HSE gives CuIn4Sb4S (space group R3m) a N(E) within ~0.2 eV of EF of 0.413 states/eV per atom.
GGA-PBEsol predicts that CaPd5 (space group P6/mmm) has a second-order elastic constant C33 of 268.8 GPa, a second-order elastic constant C44 of 59.03 GPa, a ν (Hill average) of 0.308, a longitudinal sound velocity vl (polycrystalline) of 4.911 km s⁻¹, a transverse sound velocity vt of the polycrystalline aggregate of 2.588 km s⁻¹ and an elastic-constant Debye temperature TD of 332.0 K.
HSE06+D3(BJ) gives Ca4AgAs (space group P2/m) a calculated bandgap energy of 0.00 eV.
rSCAN gives GaAg3 (space group Pm-3m) a N(E) within ~0.2 eV of EF of 0.302 states/eV per atom.
HSE12s predicts that TaMoSi4C6 (space group P3m1) has a V/N of 11.3 A^3/atom.
PET-OMat-S+D3(BJ) (machine-learned potential) predicts that ordered Ga0.5Al0.5As (space group C2/m) has a V/N of 23.4 A^3/atom.
PBEsol0+SOC predicts that powellite (calcium molybdate) has a calculated bandgap energy of 5.62 eV. Measurements on it find a band gap of 3.87 eV (powder, optical band gap).
GGA-PBEsol predicts that Al3N2P (space group P3m1) (+3% shear strain between [0001] and [11-20]) has a N(E) within ~0.4 eV of EF of 0.069 states/eV per atom, a strain energy per atom of 2.132 meV/atom and a shearing stress of 1.718 GPa.
GGA-PBEsol predicts that K3Au2Br (space group P4/mmm) (remark: doubtful: the gap is so narrow that the bands may be inverted) has a hole conductivity effective mass (directional harmonic mean) of 0.217 mₑ.
GGA-PBEsol gives AgAl4 (space group R-3m) (+2% uniaxial strain along [11-20]) a V/N of 16.4 A^3/atom.
GGA-PBEsol gives La3In2Ga (space group P-3m1) a V/N of 28.3 A^3/atom.
HISS predicts that ScIr2In (space group Fm-3m) has a N(E) within ~0.2 eV of EF of 0.086 states/eV per atom.
MACE-MPA-0 (machine-learned potential) gives LiMg3Zn6Al2 (space group R3m) a Voigt–Reuss–Hill shear modulus of 31.27 GPa, a modulus of elasticity (Hill average) of 78.27 GPa, a highest phonon frequency at q = 0 for the cell used in the calculation of 317.7 cm⁻¹, a Mg2Zn3Al–Li2Zn3Al mixing energy (R-3m endmembers as reference) of -11.86 meV/atom, a ν (Hill average) of 0.251 and a longitudinal sound velocity vl (polycrystalline) of 4.671 km s⁻¹.
r²SCAN predicts that KNa4CuO2Se (space group P4/mmm) has an E_form of -1.27 eV/atom.
LDA (VWN) predicts that Ti2Ge (space group P4/nmm) has a N(E) within ~0.2 eV of EF of 0.917 states/eV per atom.
r²SCAN gives ZnWO4 (space group P2/c) (+2.4% uniaxial strain along [001]) a d_max from W to its first coordination shell of 2.138 angstrom and a mean lateral strain ε_lat of -0.817 %.
SevenNet-0 (machine-learned potential) predicts that Ga5AlP2As4 (space group R3) has a frequency of the lowest Γ-point optical mode (negative values denote imaginary frequencies) of 74.50 cm⁻¹.
optB88-vdW gives Sc4AsP2Te (space group Cmmm) a calculated bandgap energy of 0.00 eV.
GGA-PBEsol predicts that ordered Mg2Ta0.5Nb0.5N3 (space group Cm) (+1.6% biaxial strain parallel to (100)) has a frequency of the lowest Γ-point optical mode (negative values denote imaginary frequencies) of 149.9 cm⁻¹, a relative permittivity εr (electronic contribution, averaged over directions) of 5.526 and a long-wavelength index of refraction (isotropic average) of 2.351.
MS0 predicts that InScCu4 (space group F-43m) has a V/N of 14.2 A^3/atom.
PBEsol+DMFT predicts that HfFeIrIn (space group F-43m) (-2.4% biaxial strain in the (110) plane) has a max. long-lived d moment (PM state) of 0.370 μ_B, a largest instantaneous d-electron local moment of 1.739 μ_B and a quasiparticle mass enhancement of 1.607.
HSE gives ZrCuAl2 (space group P4/mmm) a V/N of 16.4 A^3/atom.
HISS predicts that tetragonal strontium hafnate (space group I4/mcm) has a calculated bandgap energy of 6.55 eV. When SrHfO3 (cubic perovskite, Pm-3m) is measured, the band gap is 6.1 eV.
sX-LDA gives Cs2NiF5 (space group P4/mmm) a largest atomic spin magnetic moment of 1.250 μ_B.
PET-OMat-S (machine-learned potential) gives B2NP (space group P-4m2) (+0.8% biaxial strain in the (001) plane) a strain energy per atom of 1.701 meV/atom and a ⟨σ∥⟩ (tension positive) of 3.887 GPa.
PET-OMAD-S+D3(BJ) (machine-learned potential) gives sulvanite-type copper vanadium telluride a direction-averaged lattice contribution to the thermal conductivity at room temperature of 3.156 W/(m·K) and a Tr(κL)/3 at room temperature with zero isotopic mass variance of 3.201 W/(m·K).
PET-OMat-S (machine-learned potential) gives rock-salt TaC (space group Fm-3m) (-1.5% biaxial strain in the (110) plane) a frequency of the lowest Γ-point optical mode (negative values denote imaginary frequencies) of 517.4 cm⁻¹.
GGA-PBEsol gives ordered In0.5Al0.5S0.5Te0.5 (space group Pm) (+1% biaxial strain parallel to (001)) a lattice parameter along the a axis of 4.736 angstrom, a lattice parameter b of 4.080 angstrom, a lattice constant c of 10.73 angstrom, a density ρ of 4.831 g/cc, a ⟨dNN⟩ of 2.544 angstrom and a shortest Al–X distance (X in the first shell) of 2.301 angstrom.
vdW-DF3-opt1 predicts that Ti3Cu4Si2 (space group P-62m) has a N(E) within ~0.2 eV of EF of 0.475 states/eV per atom.
GGA-PBEsol gives PdNiSn (space group P4/nmm) (remark: without LO-TO splitting) a top zone-centre optical mode of 241 cm⁻¹.
TPSS gives Sr4Ir4AlGaSi2 (space group I4mm) a N(E) within ~0.4 eV of EF of 0.486 states/eV per atom.
rSCAN predicts that half-Heusler TiCoSb (space group F-43m) (-2% uniaxial strain along [110]) has a V/N of 16.5 A^3/atom.